SnS in P4/nmm, (001) surface, 17.2 Å film
functional: LDA
ionization energy: 4.46 eV
experiment: SnS (Pnma): ionisation energy 4.71 eV (single crystal, 300 K, XPS)

Ba2F5 in Ibam, S substituting for F (site 2 of 3), 1 in 20
functional: r²SCAN
remark: doubtful: the average over energy may be far from the value at the Fermi level itself, and can even change the other way
density of states within about 0.4 eV of the Fermi level: 0.117 states/eV per atom

TiRhCu2 in No. 139, Hf at the Ti position, substituted fraction x = 1/9
functional: r²SCAN
density of states within about 0.4 eV of the Fermi level: 0.384 states/eV per atom

Ca4Mg3(11-20) surface in No. 148, film 14.9 angstroms in thickness
functional: BEEF-vdW
density of states within about 0.2 eV of the Fermi level: 1.025 states/eV per atom

In5Ga2P4As3 in No. 8, neutral In vacancy (site 2 of 5), 42-site supercell, all Δμ = 0 relative to the elemental phases
functional: r²SCAN
remark: doubtful
formation energy: 4.02 eV

Ba2Pt2Al(11-20) surface in No. 166, film 8.7 angstroms in thickness
functional: PBEsol
density of states within about 0.2 eV of the Fermi level: 0.765 states/eV per atom

Rb2K2HgP2 in R-3m
functional: HSE06
calculated widest gap near the Fermi level: 1.508 eV
calculated gap between filled and empty levels: 1.508 eV

ordered W0.5Mo0.5Rh in No. 139, neutral antisite Mo on the W sublattice, 32-site supercell
functional: TM
density of states within about 0.4 eV of the Fermi level: 0.605 states/eV per atom

Cu3Au-type PtCu3, Ni at the Pt position, substituted fraction x = 1/8
functional: HSE06
density of states within about 0.4 eV of the Fermi level: 0.293 states/eV per atom

Fe2Co2PtNi(10-10) surface in No. 164, film 10.5 angstroms in thickness
functional: HSEsol
calculated band gap: 0.00 eV

zinc-blende InSb in No. 216
functional: r²SCAN
volume: 35.3 Å³/atom
experiment: volume 33.98 Å³/atom (diffraction)

Y2CrMoCSi2 in Cm
functional: PBEsol
bulk modulus: 146 GPa

Hf3Ti3TeS5Se6 in P31m, close pair
functional: r2SCAN+D3(BJ)
lattice constant a: 6.263 Å
lattice constant c: 24.24 Å
shortest distance between the two Te atoms: 3.616 Å

TaPdZn2 in No. 123
functional: HSE06
remark: doubtful: it includes the strain energy of another functional's geometry
formation energy: -0.30 eV/atom

ordered Mg0.5Cd0.5In2O4 in No. 160, neutral Mg self-interstitial, 28-site supercell
functional: r²SCAN
largest shift of a host atom: 5.119 Å

HgZn2SSe2 in I-4m2, (100) surface, 6.0 Å film
functional: PBEsol
ionization energy: 5.39 eV

CsTl2NbTe4 in No. 121
functional: PBEsol
calculated smallest direct gap: 1.412 eV

La3Pd2CuIn3 in P31m
functional: AM05
density of states within about 0.4 eV of the Fermi level: 0.616 states/eV per atom

Fr2Zn2Te3 in No. 12
functional: r²SCAN
calculated smallest direct gap: 0.858 eV

RuZnSn4 in No. 140, neutral Sn vacancy, 24-site supercell
functional: r2SCAN+SOC
density of states within about 0.4 eV of the Fermi level: 0.279 states/eV per atom

CaLaCo4P4 in P4/mmm
functional: SevenNet-0 (machine-learned potential)
shear modulus (Hill average): 35.63 GPa
Young's modulus (Hill average): 94.30 GPa
elastic constant C11: 176.9 GPa
elastic constant C12: 67.00 GPa
elastic constant C13: 71.45 GPa
elastic constant C33: 85.29 GPa

ordered Ga0.25Al0.75Sb in No. 121, neutral Al vacancy (site 2 of 2), 32-site supercell, all Δμ = 0 relative to the elemental phases
functional: r2SCAN+SOC
remark: doubtful: it includes the strain energy of another functional's geometry
formation energy: 2.59 eV

AgZnGa in I4mm, Al substituting for Zn, 1 in 9
functional: SOGGA11
density of states within about 0.4 eV of the Fermi level: 0.247 states/eV per atom

epsilon-In2S3
functional: HISS
calculated widest gap near the Fermi level: 2.176 eV
calculated gap between filled and empty levels: 2.176 eV
experiment: In2S3 (I41/amd): band gap 2.1 eV